Compound & Space group & System & Theory & Remark & Result & measured \\
\hline
trigonal Li7Pb2 & P-3m1, no. 164 & - & DFT (r2SCAN) & - & bulk modulus K 26 GPa & - \\
orthorhombic Sc7CrHf16N16 & Fmmm, no. 69 & - & DFT (r2SCAN) & - & theoretical density 10.31 g cm⁻³; signed distance to the hull of all other phases (positive above) 180 meV per atom; cohesive energy per atom 6.78 eV/atom; DOS at EF 0.42 per eV per atom & - \\
high-pressure monoclinic niobium trisulphide & - & - & rev-vdW-DF2 & - & atomic volume 18.6 A^3/atom & - \\
orthorhombic Re2FeSi & Imm2, no. 44 & (1 1 2)-oriented surface & DFT (r2SCAN) & on the second side of (112), next to Fe and Re & final-state energy for NH3 dissociation onto adjacent sites (r2SCAN) -1.54 eV & - \\
trigonal CaZn2As2 & P-3m1, no. 164 & - & hybrid DFT (HSE06) & - & computed direct band gap 1.23 eV; theoretical density 5.04 g cm⁻³; signed distance to the hull of all other phases (positive above) -99 meV per atom & density = 5.06 g/cm³ (CaAl2Si2 type, X-ray density, X-ray diffraction) \\
BaVN2 & Cmce & - & r2SCAN+rVV10 & - & bulk modulus K 99 GPa & - \\
tetragonal CuZnGaS3 & I-42d, no. 122 & (1 1 0)-oriented surface & DFT (r2SCAN) & - & ionisation energy 5.56 eV & - \\
tetragonal Be8Cd7SnGe16P32 & I-4, no. 82 & no spin & r2SCANh & - & ΔEf -0.18 eV/atom & - \\
monoclinic FeTa2S6 & Cm, no. 8 & - & r2SCAN+rVV10 & - & theoretical density 6.13 g cm⁻³; signed distance to the hull of all other phases (positive above) 42 meV per atom; cohesive energy per atom 5.41 eV/atom & - \\
tetragonal Na2BaTa2O7 & I4/mmm, no. 139 & - & r2SCAN+rVV10 & with most of the surface rearranged & relative area of the {001} form in the equilibrium morphology 46 % & - \\
hexagonal MnPd3Ge2 & P-62m, no. 189 & - & DFT (r2SCAN) & - & magnetic moment 0.00 μB per atom & - \\
Ni4Al & I4/m & (001) surface & DFT (r2SCAN) & - & electron work function 4.76 eV & - \\
ScGaO3 & C2/m & - & DFT (r2SCAN) & - & magnetic moment 0.00 μB per atom & - \\
brownmillerite-type Sr2In2O5 & - & (1 1 0)-oriented surface & r2SCAN+rVV10 & - & ionisation energy I at the semilocal level 3.89 eV; EA (semi-local DFT) 2.47 eV & - \\
monoclinic Tb(SeO3)F & P21/m, no. 11 & - & TASK & 4f levels left out & computed band gap 5.21 eV & - \\
monoclinic YTa3O9 & P21/m, no. 11 & - & DFT (r2SCAN) & - & theoretical density 8.01 g cm⁻³; signed distance to the hull of all other phases (positive above) 1 meV per atom; cohesive energy per atom 7.43 eV/atom & - \\
tetragonal Ta2Ge & I4/mcm, no. 140 & (1 1 2)-oriented surface & DFT (r2SCAN) & - & E_surf 1.99 J/m^2 & - \\
monoclinic NiGeSb & P21/c, no. 14 & - & r2SCAN+rVV10 & - & bulk modulus K 111 GPa & - \\
CrAsO4 & I41md & neutral Cr vacancy, Cr-rich & r2SCAN+U & - & energy of formation 8.65 eV & - \\
triclinic LiSrHf7O16 & P1, no. 1 & - & PBE0 & - & ΔEf -3.37 eV/atom & - \\
kesterite Ag2ZnSnTe4 & - & - & HSE06+D3 & - & ΔEf -0.23 eV/atom & - \\
monoclinic Cd2Si2As3P & C2, no. 5 & copper in an interstitial position & r2SCAN, against HSE06's band edges & - & depth of the donor charge transition level from the CBM 0.12 eV; acceptor charge transition level referenced to the VBM 1.60 eV; depth ΔE of the deepest defect level from the closer of Ec and Ev 0.12 eV & - \\
trigonal GdAl2Si2 & P-3m1, no. 164 & (0001)-oriented surface & DFT (r2SCAN) & - & electron work function 4.21 eV & - \\
BiSbTeSe2 & R3m & - & hybrid DFT (HSE06) & - & computed direct band gap 0.39 eV; computed Eg^SOC 0.13 eV & BiSbTeSe2 (alloy, R-3m): band gap = 0.26 eV (5 K, onset of infrared transmittance); BiSbTeSe2 (phase not stated): band gap = 0.3 eV (single crystal, approximate, bulk gap of topological insulator) \\